DFT results

At the MEAM (force field) level, AlN (+1.6% [0001] uniaxial strain, lateral dimensions fixed) (remark: without LO-TO splitting) shows a highest optical phonon frequency at Γ of 780 cm⁻¹. As measured, AlN (F-43m) has a highest zone-centre phonon of 646 cm⁻¹ (film, infrared spectroscopic ellipsometry).
At the DFT-PBEsol level, In [P6$_3$/mmc] (remark: without LO-TO splitting) shows a highest optical phonon frequency at Γ of 117 cm⁻¹.
According to MEAM (force field), CuPt [P4/mmm] (under an applied pressure of 3 GPa) (remark: without LO-TO splitting) has a highest optical phonon frequency at Γ of 196 cm⁻¹.
According to SevenNet-0 (machine-learned potential), TiSiO$_4$ [Fmmm] (remark: without LO-TO splitting) has a highest optical phonon frequency at Γ of 1117 cm⁻¹.
According to DFT-PBE, zinc-blende SiGe (ε$_{biax}$ = +1.5% in the (001) plane, all other strains zero) (remark: without LO-TO splitting) has a highest optical phonon frequency at Γ of 388 cm⁻¹. Measurements on Si0.5Ge0.5 (diamond-type random alloy, Fd-3m) find a highest zone-centre phonon of 490 cm⁻¹ (film, 300 K, Raman scattering).
According to PET-MAD-S 1.6 (machine-learned potential), InAl5P6 [Pmm2] (remark: without LO-TO splitting) has a highest optical phonon frequency at Γ of 459 cm⁻¹.
According to SevenNet-0 (machine-learned potential), NbZrPb$_2$O$_6$ [R3m] (remark: without LO-TO splitting) has a highest optical phonon frequency at Γ of 671 cm⁻¹.
At the DFT (LDA) level, ZnSiN$_2$ [P$\bar{6}$m2] (remark: without LO-TO splitting) shows a highest optical phonon frequency at Γ of 723 cm⁻¹.
According to DFT-PBE, PbZnTe2 [R3m] (remark: without LO-TO splitting) has a highest optical phonon frequency at Γ of 164 cm⁻¹.
According to DFT-PBEsol, rock-salt BaTe [Fm$\bar{3}$m] (remark: without LO-TO splitting) has a highest optical phonon frequency at Γ of 96 cm⁻¹.
At the DFT-PBEsol level, iron pyrite (FeS$_2$) (remark: without LO-TO splitting) shows a highest optical phonon frequency at Γ of 441 cm⁻¹. When it is measured, the highest zone-centre phonon is 430 cm⁻¹ (pyrite, cubic, single crystal, 300 K, micro-Raman).
At the PBE+D3(BJ) level, MoWS$_2$Se$_2$ [P3m1] (biaxially strained by +1.2% in the (0001) plane) (remark: without LO-TO splitting) shows a highest optical phonon frequency at Γ of 433 cm⁻¹.
According to DFT-PBE, cubic perovskite SnPbO$_3$ [Pm$\bar{3}$m] (remark: without LO-TO splitting) has a highest optical phonon frequency at Γ of 636 cm⁻¹.
At the GFN1-xTB (tight binding) level, Cu2ClI [P3m1] (remark: without LO-TO splitting) shows a highest optical phonon frequency at Γ of 233 cm⁻¹.
At the PBE+D3(BJ) level, PtTe$_2$ [P$\bar{3}$m1] (remark: without LO-TO splitting) shows a highest optical phonon frequency at Γ of 170 cm⁻¹.
According to SevenNet-0 (machine-learned potential), Zn$_3$Pt$_2$ [P6$_3$/mmc] (remark: without LO-TO splitting) has a highest optical phonon frequency at Γ of 173 cm⁻¹.